Within LDA, Ga4Al3P2As5 (space group Imm2, no. 44) is found to have a hole effective mass mh* harmonically averaged over directions of 0.179 m_e.
Within PBEsol, Mg2Cd3S3Se2 (space group Imm2, no. 44) (+1% strain applied along the [001] axis) is found to have a hole effective mass mh* harmonically averaged over directions of 0.428 m_e, an energy relative to the unstrained structure of 0.171 meV atom⁻¹ and a uniaxial stress (tension positive) of 0.246 GPa.
Within GFN1-xTB (tight binding), ZrS3 (space group P21/m) (-2.25% uniaxial strain along [001]) (remark: doubtful: it relaxed to a cell whose proportions differ from the given one's by over 8%) is found to have a hole effective mass mh* harmonically averaged over directions of 1.415 m_e, an energy relative to the unstrained structure of 1.679 meV atom⁻¹ and a uniaxial stress (tension positive) of -1.272 GPa. As measured, unstrained ZrS3 (P21/m) has a hole mass of 0.87 m_e (along b, nano-ARPES).
Tl4MnSnF12 (space group R-3m, no. 166) (at p = 6 GPa) was studied in LAK, where its hole effective mass mh* harmonically averaged over directions equals 1.648 m_e and its maximum spin magnetic moment on a single atom equals 2.778 Bohr magnetons.
Within TM, SiGe5 (space group P21/m) is found to have a hole effective mass mh* harmonically averaged over directions of 0.095 m_e.
Within PBEsol, In4AlP4As (space group R3m, no. 160) (+1% (11-20) biaxial strain) is found to have a hole effective mass mh* harmonically averaged over directions of 0.114 m_e, an energy relative to the unstrained structure of 2.002 meV atom⁻¹ and an average of the two in-plane principal stresses (tension taken as positive) of 1.298 GPa.
Within mBEEF, Ba4BiTe2I (space group I4/mmm) is found to have a hole effective mass mh* harmonically averaged over directions of 0.431 m_e.
Within EV93, Cd2Mg4S3Se3 (space group P3m1) is found to have a hole effective mass mh* harmonically averaged over directions of 0.546 m_e.